Calculated properties

Cu2CoSnSe4 (C2)
functional: DFT-PBEsol
maximum spin magnetic moment on a single atom: 2.013 μB

SrFe2P4O14 (P-1)
functional: PBE+U
maximum spin magnetic moment on a single atom: 4.390 μB

LiNiP3O9 (R3)
functional: DFT-PBE
maximum spin magnetic moment on a single atom: 1.619 μB

Mg2VFe3O8 (C2/m)
functional: DFT-r2SCAN
maximum spin magnetic moment on a single atom: 4.110 μB

Ca2ZrRuO6 (P4/mmm)
functional: DFT-PBEsol
remark: not the ground state; doubtful
maximum spin magnetic moment on a single atom: 0.368 μB

Na2Li3NiF8 (C2/m)
functional: DFT-r2SCAN
maximum spin magnetic moment on a single atom: 0.990 μB

Sr2FeF6 (Cmce)
functional: DFT-r2SCAN
maximum spin magnetic moment on a single atom: 3.720 μB

CdMnSe2 (C2/m)
functional: DFT-PBEsol
maximum spin magnetic moment on a single atom: 4.136 μB

CrSnO4 (Cmmm)
functional: DFT-PBEsol
maximum spin magnetic moment on a single atom: 2.044 μB

NiPS3 (C2/m), -1% biaxial strain in the (001) plane
functional: DFT (LDA)
maximum spin magnetic moment on a single atom: 0.904 μB
energy relative to the unstrained structure: 2.282 meV per atom
average in-plane stress (σxx + σyy)/2 (tensile > 0): -2.188 GPa
observed: unstrained NiPS3 (monoclinic layered honeycomb, C2/m): ordered moment 1.05 μB (for Ni, quoted from earlier experiment)

Ge2VSbTe5 (P3m1)
functional: DFT-HSE06
maximum spin magnetic moment on a single atom: 2.092 μB

Sr8CaEuSi6 (I4/m)
functional: PBE+U
maximum spin magnetic moment on a single atom: 6.760 μB

NiMn (P4/mmm), -0.75% strain applied along the [001] axis
functional: DFT-r2SCAN
maximum spin magnetic moment on a single atom: 3.324 μB

TlMnO2F2 (C2/c)
functional: DFT-r2SCAN
maximum spin magnetic moment on a single atom: 3.790 μB

Cs3CoBr5 (I4/mcm), (001)-plane biaxial strain: +2%
functional: DFT-PBE
maximum spin magnetic moment on a single atom: 2.373 μB
energy relative to the unstrained structure: 1.215 meV per atom
average in-plane stress (σxx + σyy)/2 (tensile > 0): 0.229 GPa

VSnS4 (P3m1), (0001)-plane biaxial strain: -1%
functional: PBE+D3(BJ)
maximum spin magnetic moment on a single atom: 1.095 μB
energy relative to the unstrained structure: 2.231 meV per atom
average in-plane stress (σxx + σyy)/2 (tensile > 0): -1.722 GPa

MgMn3F8 (Immm)
functional: LDA+U
maximum spin magnetic moment on a single atom: 4.229 μB

CoNi2TeO6 (R3), (0001)-plane biaxial strain: +3%
functional: DFT-PBE
maximum spin magnetic moment on a single atom: 2.508 μB
energy relative to the unstrained structure: 15.68 meV per atom
average in-plane stress (σxx + σyy)/2 (tensile > 0): 7.918 GPa

Ba3Fe2O5F2 (I4/mmm)
functional: DFT-r2SCAN
maximum spin magnetic moment on a single atom: 3.900 μB

LiFeNbO4 (Imma), +3% shear, axes [100] and [010]
functional: vdW-DF-C09
maximum spin magnetic moment on a single atom: 3.582 μB

BaSr2Cr2O7 (I4/mmm)
functional: DFT-r2SCAN
maximum spin magnetic moment on a single atom: 2.090 μB

FeF3 (Pm-3m)
functional: HSEsol
maximum spin magnetic moment on a single atom: 4.422 μB
observed: FeF3 (pyrochlore, Fd-3m): ordered moment 3.32 μB (for Fe, neutron diffraction)

Ni2Ti2O7 (C2/m)
functional: DFT-r2SCAN
maximum spin magnetic moment on a single atom: 1.960 μB

ZnBi2MnO6 (R3)
functional: PBE+U
maximum spin magnetic moment on a single atom: 3.160 μB